DFT results

1. Ti2Al (I4/mmm), Zn_Al defect, 1 in every 9 substituted: DFT (r2SCAN) lattice parameter a 3.162 angstrom, cell length c 9.921 angstrom, mean distance between the dopant and its 8 nearest neighbours 2.764 angstrom, relative change in volume per atom -0.280 %
2. Ti4Fe3Ir (P4/mmm): DFT (r2SCAN) (remark: doubtful) lattice parameter a 2.997 angstrom, cell length c 12.12 angstrom, density 8.408 g/cm3, ⟨dNN⟩ 2.573 angstrom, mean Ir–neighbor distance (14 nearest neighbors) 2.826 angstrom
3. HfPd2Si2 (I4/mmm): DFT (r2SCAN) lattice parameter a 3.907 angstrom, cell length c 10.22 angstrom, density 9.529 g/cm3, ⟨dNN⟩ 2.465 angstrom, min. internuclear distance 2.250 angstrom
4. Ba3Au4 (R-3): DFT (r2SCAN) lattice parameter a 15.03 angstrom, cell length c 6.594 angstrom
5. TiPt3SSe7 (Cm), In_Pt defect (site 3 of 3), 1 in every 6 substituted: r²SCAN+D3(BJ) lattice parameter a 22.59 angstrom, lattice parameter b 3.688 angstrom, cell length c 6.402 angstrom, mean distance between the dopant and its 6 nearest neighbours 2.669 angstrom, relative change in volume per atom -0.428 %
6. BaMg2Ag4Zn (R-3m), Pt_Ag defect (13-fold site), 1 in every 16 substituted: DFT (r2SCAN) lattice parameter a 4.645 angstrom, cell length c 28.91 angstrom, mean distance between the dopant and its 13 nearest neighbours 2.988 angstrom, relative change in volume per atom -0.734 %
7. Sr2Au3CuGa4 (C222), Sn substituting for Ga (site 1 of 3), 1 in 12: DFT (r2SCAN) lattice parameter a 6.277 angstrom, lattice parameter b 6.322 angstrom, cell length c 10.61 angstrom, mean distance between the dopant and its 4 nearest neighbours 2.773 angstrom, relative change in volume per atom 1.301 %
8. La4CoCl5 (C2/m): DFT (r2SCAN) lattice parameter a 17.48 angstrom, lattice parameter b 4.465 angstrom, cell length c 8.544 angstrom, density 4.273 g/cm3, ⟨dNN⟩ 2.756 angstrom, lattice angle β of the conventional cell 112.6 °
9. CdZnSe2 (C2), Cl_Se defect (next to 1 Cd and 3 Zn), 1 in every 18 substituted: DFT (r2SCAN) lattice parameter a 5.918 angstrom, lattice parameter b 17.82 angstrom, cell length c 5.908 angstrom, mean distance between the dopant and its 4 nearest neighbours 2.682 angstrom, relative change in volume per atom 1.303 %
10. ZrTiGeSi3 (C2): DFT (r2SCAN) lattice parameter a 5.004 angstrom, lattice parameter b 8.582 angstrom, cell length c 5.063 angstrom, density 5.191 g/cm3, ⟨dNN⟩ 2.616 angstrom, lattice angle β of the conventional cell 119.4 °
11. tetragonal PdS, Ni_Pd defect (site 3 of 3), 1 in every 16 substituted: DFT (r2SCAN) lattice parameter a 6.459 angstrom, cell length c 6.595 angstrom, mean distance between the dopant and its 4 nearest neighbours 2.240 angstrom, relative change in volume per atom -1.073 %
12. Hf4NiSn (P4/mcc), Bi substituting for Sn, 1 in 4: DFT (r2SCAN) lattice parameter a 6.634 angstrom, cell length c 5.535 angstrom, mean distance between the dopant and its 10 nearest neighbours 2.987 angstrom, relative change in volume per atom 0.848 %
13. Ba2ThAg2Se5 (C2/m): hybrid DFT (HSE06) lattice parameter a 14.47 angstrom, lattice parameter b 4.391 angstrom, cell length c 10.44 angstrom, density 6.334 g/cm3, ⟨dNN⟩ 2.810 angstrom, lattice angle β of the conventional cell 117.9 °
14. Ti2Ir2Co2ZnGa (P-4m2), Mg_Ti defect (site 2 of 2), 1 in every 8 substituted: DFT (PBEsol) lattice parameter a 4.195 angstrom, cell length c 5.928 angstrom, mean distance between the dopant and its 8 nearest neighbours 2.602 angstrom, relative change in volume per atom -0.201 %
15. Hf4ZrS10 (P-3m1): r²SCAN+D3(BJ) lattice parameter a 3.638 angstrom, cell length c 29.34 angstrom
16. ZnSnF6 (R-3): DFT (PBEsol) lattice parameter a 5.231 angstrom, cell length c 13.88 angstrom, density 4.512 g/cm3, ⟨dNN⟩ 1.988 angstrom, min. internuclear distance 1.983 angstrom; vs experimental value: a = 5.216, c = 13.801 Å (powder)